When SiBC2 (P-4m2) is calculated with r2SCAN, the bulk modulus is 248 GPa.

When AgCdP (No. 216) is calculated with r2SCAN, the bulk modulus is 76 GPa.

When Li4ReO5 (I4/m) is calculated with r2SCAN, the bulk modulus is 88 GPa.

When Ba3Zn2Ge4 (No. 189) is calculated with r2SCAN, the bulk modulus is 47 GPa.

When V2P2O7 (No. 15) is calculated with r2SCAN, the bulk modulus is 124 GPa.

We ran r²SCAN+rVV10 on KInBr2 (No. 11) and found that its bulk modulus is 13 GPa.

When MoOF4 (I4) is calculated with r2SCAN, the bulk modulus is 12 GPa.

When Ga4Bi3Sb (No. 121) is calculated with r²SCAN+rVV10, the bulk modulus is 47 GPa.

When Ta3V2SiC (No. 227) is calculated with PBEsol, the bulk modulus is 244 GPa.

When KSrHfWO6 (No. 216) is calculated with r²SCAN+rVV10, the bulk modulus is 197 GPa.

When ZrB2 (P6/mmm) is measured, the bulk modulus is 240.1 GPa (single crystal, 300 K, rectangular parallelepiped resonance). When ZrB2 (No. 141) is calculated with r2SCAN, the bulk modulus is 246 GPa.

When Ag6GeO4(SeO4) (No. 141) is calculated with r²SCAN+rVV10, the bulk modulus is 85 GPa.

We ran r2SCAN on ZnSc8Hf6N15 (No. 160) and found that its bulk modulus is 228 GPa.

When NiO2 (No. 58) is calculated with r²SCAN+U, the bulk modulus is 181 GPa.

We ran r2SCAN on K8LiTe (No. 160) and found that its bulk modulus is 5 GPa.

When CoSbS (No. 198) is calculated with r²SCAN+rVV10, the bulk modulus is 125 GPa.

We ran r2SCAN on LiGa4GeO8 (No. 216) and found that its bulk modulus is 162 GPa.

We ran r2SCAN on RbTaS2 (P63/mmc) and found that its bulk modulus is 80 GPa.

We ran r2SCAN on PaCoGe (No. 62) and found that its bulk modulus is 119 GPa.

When MgGa2GeSb4 (No. 82) is calculated with r²SCAN+rVV10, the bulk modulus is 50 GPa.

When Cu2Ga3AsSe2S2 (No. 119) is calculated with r2SCAN, the bulk modulus is 76 GPa.

When Mn15WO32 (Fmmm) is calculated with r²SCAN+U, the bulk modulus is 229 GPa.

When ZnGa2Te2Se2 (No. 5) is calculated with r²SCAN+rVV10, the bulk modulus is 42 GPa.

We ran r2SCAN on LaTa3O6 (No. 193) and found that its bulk modulus is 173 GPa.